WC+SOC predicts that NaCl-type lanthanum antimonide (under biaxial strain of +2% in the (001) plane, other dimensions fixed) (remark: doubtful) has a D(E) averaged from about 0.2 eV below to about 0.2 eV above EF of 0.145 states/eV per atom.

vdW-DF-C09 predicts that SrCo2P2 (I4/mmm) has a cell volume per atom of 15.9 Å³ per atom. In experiments on SrCo2P2 (I4/mmm), the volume is 16.71 Å³/atom (diffraction).

PET-MAD-S 1.6+D3(BJ) (machine-learned potential) gives AlBNP (P6̄m2) (-4.5% [112̄0] uniaxial strain) a strain energy Es of 38.61 meV/atom and a stress along the uniaxial loading direction (positive for tension) of -19.49 GPa.

LDA (VWN) gives indium monosulfide (P6₃/mmc) (starting prototype: NiAs) (remark: doubtful: it includes the strain energy of another functional's geometry) a ΔE (vs. P63/mmc phase) of 102.2 meV/atom.

r2SCAN+rVV10 gives TiTaCN (R3m) a D(E) averaged from about 0.2 eV below to about 0.2 eV above EF of 0.317 states/eV per atom and an average electron speed at the Fermi level of 7.044 10⁵ m/s.

DFT (PBE) predicts that Au₂Ge (P6₃/mmc) (at the lattice parameters of Au₂In) has a D(E) averaged from about 0.2 eV below to about 0.2 eV above EF of 0.306 states/eV per atom.

DFT (PBE) gives Sr₂NbZrO₆ (P4/mmm) a wavenumber of the lowest-lying optical phonon at the Brillouin zone centre (negative if imaginary) of 27.38 cm^-1.

PET-OMAD-S (machine-learned potential) gives NbWCN (Pmma) (under biaxial strain of -4.5% in the (001) plane, other dimensions fixed) a strain energy Es of 112.5 meV/atom and an average in-plane stress (tensile positive) of -42.88 GPa.